formula	symmetry	expt.	method	result
Ge4 Pb1 Si10 Sn1	Amm2	-	HSE06	density ρ 4.147 g/cm^3; average nearest-neighbor distance ⟨d_NN⟩ 2.397 angstrom; cell parameter a 7.989 angstrom; lattice constant b 7.989 angstrom; c 11.26 angstrom; avg. distance from Sn to its 4 NNs 2.568 angstrom
C1 Ge1 Si4 Sn2	Cm	-	PBEsol	density ρ 4.409 g/cm^3; average nearest-neighbor distance ⟨d_NN⟩ 2.238 angstrom; cell parameter a 13.15 angstrom; lattice constant b 3.861 angstrom; c 6.546 angstrom; angle β between the conventional lattice vectors a and c 100.1 degrees
Al1 Ga3 Mg2 S4 Se4	P1	-	HSE06	density ρ 3.592 g/cm^3; average nearest-neighbor distance ⟨d_NN⟩ 2.341 angstrom; cell parameter a 6.580 angstrom; lattice constant b 6.635 angstrom; c 8.001 angstrom; avg. distance from Ga to its 4 NNs 2.355 angstrom
Ba1 La2 Ru6 Sb6	Fmmm	-	r²SCAN	density ρ 8.583 g/cm^3; average nearest-neighbor distance ⟨d_NN⟩ 2.762 angstrom; cell parameter a 6.325 angstrom; lattice constant b 11.29 angstrom; c 18.99 angstrom; avg. distance from Ba to its 16 NNs 3.575 angstrom
Al1 Y1 Zn1	P-62m	-	PBEsol	density ρ 5.116 g/cm^3; average nearest-neighbor distance ⟨d_NN⟩ 2.759 angstrom; cell parameter a 6.944 angstrom; c 4.227 angstrom; avg. distance from Y to its 15 NNs 3.248 angstrom
Bi3 Cd2 Sb1 Sr4	Cm	-	HSE06	density ρ 6.243 g/cm^3; average nearest-neighbor distance ⟨d_NN⟩ 3.126 angstrom; cell parameter a 18.28 angstrom; lattice constant b 4.860 angstrom; c 7.929 angstrom; angle β between the conventional lattice vectors a and c 90.20 degrees
B2 Li2 S3 Se1	C2	-	HSE06	density ρ 2.854 g/cm^3; average nearest-neighbor distance ⟨d_NN⟩ 2.064 angstrom; cell parameter a 9.843 angstrom; lattice constant b 5.362 angstrom; c 5.478 angstrom; angle β between the conventional lattice vectors a and c 122.0 degrees
Hg1 Mg1 S1 Se3 Zn2	Cm	-	HSE06	density ρ 5.276 g/cm^3; average nearest-neighbor distance ⟨d_NN⟩ 2.455 angstrom; cell parameter a 15.24 angstrom; lattice constant b 4.106 angstrom; c 7.091 angstrom; angle β between the conventional lattice vectors a and c 117.6 degrees
Al2 Ga1 La2 Si3	Pm	-	r²SCAN	density ρ 4.840 g/cm^3; average nearest-neighbor distance ⟨d_NN⟩ 2.727 angstrom; angle β between the conventional lattice vectors a and c 119.3 degrees; avg. distance from Al to its 6 NNs 2.663 angstrom; avg. distance from Si to its 6 NNs 2.676 angstrom
Nb3 S8 Ta1	R3m	-	r2SCAN+D3(BJ)	density ρ 5.102 g/cm^3; average nearest-neighbor distance ⟨d_NN⟩ 2.455 angstrom; cell parameter a 6.664 angstrom; c 18.18 angstrom; avg. distance from Ta to its 6 NNs 2.462 angstrom; avg. distance from Nb to its 6 NNs 2.473 angstrom
Cr2 Pd3 Pt3	Fmmm	-	PBEsol	density ρ 14.74 g/cm^3; average nearest-neighbor distance ⟨d_NN⟩ 2.717 angstrom; cell parameter a 7.682 angstrom; lattice constant b 7.689 angstrom; c 7.693 angstrom; avg. distance from Pt to its 12 NNs 2.718 angstrom
La2Ce4CoSn2	Amm2	-	PBEsol	density ρ 8.008 g/cm^3; average nearest-neighbor distance ⟨d_NN⟩ 2.987 angstrom; cell parameter a 3.566 angstrom; lattice constant b 15.19 angstrom; c 8.687 angstrom; avg. distance from La to its 2 NNs 2.916 angstrom
C1 Ge1 Si2 Sn2	Cm	-	r²SCAN	density ρ 5.041 g/cm^3; average nearest-neighbor distance ⟨d_NN⟩ 2.230 angstrom; cell parameter a 13.08 angstrom; lattice constant b 3.790 angstrom; c 5.543 angstrom; angle β between the conventional lattice vectors a and c 114.9 degrees
Ca3 P3 S1 Te2 Y3	Cm	-	HSE06	density ρ 4.082 g/cm^3; average nearest-neighbor distance ⟨d_NN⟩ 2.863 angstrom; cell parameter a 7.209 angstrom; lattice constant b 12.48 angstrom; c 7.342 angstrom; angle β between the conventional lattice vectors a and c 109.1 degrees
Ca1 Ga2 O7 P2	R32	-	HSE06	density ρ 3.297 g/cm^3; average nearest-neighbor distance ⟨d_NN⟩ 1.725 angstrom; cell parameter a 5.039 angstrom; c 24.29 angstrom; avg. distance from P to its 3 NNs 1.628 angstrom
Pd4Ni2Si7Ge	Cm	-	r²SCAN	density ρ 6.421 g/cm^3; average nearest-neighbor distance ⟨d_NN⟩ 2.362 angstrom; cell parameter a 17.67 angstrom; lattice constant b 3.743 angstrom; c 6.385 angstrom; angle β between the conventional lattice vectors a and c 95.64 degrees
Co2 Ge1 Hf1 Si1	Cmcm	-	r²SCAN	density ρ 9.694 g/cm^3; average nearest-neighbor distance ⟨d_NN⟩ 2.356 angstrom; cell parameter a 5.293 angstrom; lattice constant b 9.723 angstrom; c 5.286 angstrom; avg. distance from Si to its 5 NNs 2.239 angstrom
Nb1 Ni8 Rh4 W3	I4/mmm	-	r²SCAN	density ρ 12.53 g/cm^3; average nearest-neighbor distance ⟨d_NN⟩ 2.582 angstrom; cell parameter a 7.369 angstrom; c 7.448 angstrom; avg. distance from W to its 12 NNs 2.607 angstrom; avg. distance from Nb to its 12 NNs 2.638 angstrom
Ta3NbO8F4	Pmm2	-	HSE06	density ρ 5.764 g/cm^3; average nearest-neighbor distance ⟨d_NN⟩ 1.934 angstrom; cell parameter a 5.614 angstrom; lattice constant b 7.639 angstrom; c 5.641 angstrom; avg. distance from Ta to its 6 NNs 1.966 angstrom
CuAl2O4	Fd-3m	density 4.55 g/cm³ (spinel, X-ray density), a = 8.09 Å (H1_1 (spinel type), diffraction)	r²SCAN	density ρ 4.585 g/cm^3; average nearest-neighbor distance ⟨d_NN⟩ 1.914 angstrom; cell parameter a 8.071 angstrom; avg. distance from Cu to its 4 NNs 1.951 angstrom
BaAl2O4	C2	BaAl2O4 (P63): density 3.99 g/cm³	PBEsol	density ρ 4.099 g/cm^3; average nearest-neighbor distance ⟨d_NN⟩ 1.906 angstrom; cell parameter a 8.983 angstrom; lattice constant b 5.186 angstrom; c 8.879 angstrom; angle β between the conventional lattice vectors a and c 90.20 degrees
Ca5Ir3S6O6	P-62m	-	PBEsol	density ρ 5.250 g/cm^3; average nearest-neighbor distance ⟨d_NN⟩ 2.239 angstrom; cell parameter a 10.84 angstrom; c 3.312 angstrom; ⟨d_NN⟩ for O 2.056 angstrom; ⟨d_NN⟩ for S 2.334 angstrom
fergusonite dysprosium niobate	-	b = 11 Å (diffraction, on the paper's own axes)	PBEsol	density ρ 7.285 g/cm^3; average nearest-neighbor distance ⟨d_NN⟩ 1.954 angstrom; cell parameter a 7.001 angstrom; lattice constant b 10.92 angstrom; c 5.058 angstrom; angle β between the conventional lattice vectors a and c 131.1 degrees
As7 P5 Te12	Cm	-	r2SCAN+D3(BJ)	density ρ 5.896 g/cm^3; average nearest-neighbor distance ⟨d_NN⟩ 2.621 angstrom; cell parameter a 46.60 angstrom; lattice constant b 3.938 angstrom; c 6.840 angstrom; angle β between the conventional lattice vectors a and c 97.21 degrees